Compound; Space group; Case; Functional; Remark; Result; observed
Y4BNS2; P2/m; -; hybrid DFT (HSE06); -; electronic density of states near the Fermi level (within about 0.2 eV) 0.145 states/eV per atom; -
CsVSe2; C2/c; -; v2-sregTM; -; "electronic density of states near the Fermi level (within about 0.2 eV) 0.674 states/eV per atom; spin polarization near EF -39.71 %; largest local spin magnetic moment μ_spin 0.952 μ_B"; -
tetracobalt nitride; Pm-3m; (001) biaxial strain, ε∥ = +2.4%, ε⊥ = 0; rVV10; -; "electronic density of states near the Fermi level (within about 0.2 eV) 1.413 states/eV per atom; spin polarization near EF -81.64 %; largest local spin magnetic moment μ_spin 1.951 μ_B; strain energy per atom 17.10 meV per atom; mean in-plane stress (negative in compression) 10.39 GPa"; Co4N (Pm-3m): ordered moment 1.75 μB (film, for Co, 17 K, polarised neutron reflectivity at 0.5 T)
beta-elemental tin; -; uniaxial [110] strain of +3%; TPSS; -; "electronic density of states near the Fermi level (within about 0.2 eV) 0.496 states/eV per atom; Fermi-surface average of vF 12.69 10⁵ m/s"; -
Ru3Zr5; P4/mmm; uniaxial [110] strain of -1.5%; WC; -; electronic density of states near the Fermi level (within about 0.2 eV) 0.720 states/eV per atom; -
γ-CuTi; P4/nmm; +1.5% shear, axes [100] and [001]; DFT-PBEsol; -; "electronic density of states near the Fermi level (within about 0.2 eV) 0.602 states/eV per atom; Fermi-surface average of vF 3.910 10⁵ m/s; strain energy per atom 0.986 meV per atom; σ_shear 1.482 GPa"; -
V3S2Se4; P-3m1; constrained to the Sn3S2Se4 lattice; optB88-vdW; -; "electronic density of states near the Fermi level (within about 0.2 eV) 1.239 states/eV per atom; spin polarization near EF 87.76 %; largest local spin magnetic moment μ_spin 1.452 μ_B"; -
Ru2HfSb2; I4/mmm; -; DFT-PBEsol; -; electronic density of states near the Fermi level (within about 0.2 eV) 0.472 states/eV per atom; -
Cu3Au-type Cu3Pt; -; -; SCAN+rVV10; -; "electronic density of states near the Fermi level (within about 0.2 eV) 0.487 states/eV per atom; Fermi-surface average of vF 5.628 10⁵ m/s"; -
NiCoRuW; Pmmm; -; r²SCAN+rVV10; -; "electronic density of states near the Fermi level (within about 0.2 eV) 0.593 states/eV per atom; Fermi-surface average of vF 3.628 10⁵ m/s; spin polarization near EF 20.52 %; largest local spin magnetic moment μ_spin 1.156 μ_B"; -
Al2Ag3TaTi4; P4mm; -; hybrid DFT (HSE06); -; electronic density of states near the Fermi level (within about 0.2 eV) 0.770 states/eV per atom; -
LaAgSb; I41md; -; DFT-PBEsol; -; "electronic density of states near the Fermi level (within about 0.2 eV) 0.664 states/eV per atom; direction-averaged Drude plasma frequency 2.614 eV; free-carrier plasma energy in the ab plane 2.855 eV; c-axis unscreened plasma energy 2.047 eV; orientationally averaged ρλ figure of merit 23.55 10⁻¹⁶ Ω m²; resistivity–mean free path product in the basal plane 19.68 10⁻¹⁶ Ω m²"; -
B11 AuTi; -; +3.38% shear, axes [110] and [001]; hybrid DFT (HSE06); -; "electronic density of states near the Fermi level (within about 0.2 eV) 0.378 states/eV per atom; Fermi-surface average of vF 5.625 10⁵ m/s; strain energy per atom 5.897 meV per atom; σ_shear 3.444 GPa"; -
LaAl3; Pm-3m; -; hybrid DFT (HSE06); doubtful; "electronic density of states near the Fermi level (within about 0.2 eV) 0.359 states/eV per atom; Fermi-surface average of vF 7.516 10⁵ m/s"; -
WTa3; Cmcm; -; r²SCAN+rVV10; -; electronic density of states near the Fermi level (within about 0.2 eV) 0.963 states/eV per atom; -
TiCu2Al; Fm-3m; +3% uniaxial strain along [110], other dimensions held; DFT (r2SCAN); -; "electronic density of states near the Fermi level (within about 0.2 eV) 0.413 states/eV per atom; Fermi-surface average of vF 5.161 10⁵ m/s; strain energy per atom 9.453 meV per atom; σ_uniaxial (tensile > 0) 7.357 GPa"; -
SnGeSi; P3m1; +2% isotropic strain within the (0001) plane; DFT (LDA); -; electronic density of states near the Fermi level (within about 0.2 eV) 0.053 states/eV per atom; -
Ni4LaGe; Cmmm; -; HSE12s+SOC; -; electronic density of states near the Fermi level (within about 0.2 eV) 0.446 states/eV per atom; -
Mn2Ni3Co; P2/m; constrained to the CoNi3Al2 lattice; DFT-PBEsol; -; "electronic density of states near the Fermi level (within about 0.2 eV) 0.868 states/eV per atom; spin polarization near EF -7.04 %; largest local spin magnetic moment μ_spin 3.231 μ_B"; -
rhombohedral elemental bismuth; -; +3% [1-100] uniaxial strain, lateral dimensions fixed; DFT (r2SCAN); -; "electronic density of states near the Fermi level (within about 0.2 eV) 0.084 states/eV per atom; strain energy per atom 6.714 meV per atom; σ_uniaxial (tensile > 0) 1.912 GPa"; -
Al3Cu; P21/m; constrained to the AgAl3 lattice; DFT (LDA); -; electronic density of states near the Fermi level (within about 0.2 eV) 0.352 states/eV per atom; -
AgPtW6; Pm-3; constrained to the Nb6PtAg lattice; mBEEF; -; electronic density of states near the Fermi level (within about 0.2 eV) 0.973 states/eV per atom; -
Mg2RuGa; Imm2; -; WC; -; "electronic density of states near the Fermi level (within about 0.2 eV) 0.256 states/eV per atom; Fermi-surface average of vF 5.174 10⁵ m/s"; -
RuTa5; Cmmm; -; MS-PBEl; -; electronic density of states near the Fermi level (within about 0.2 eV) 0.779 states/eV per atom; -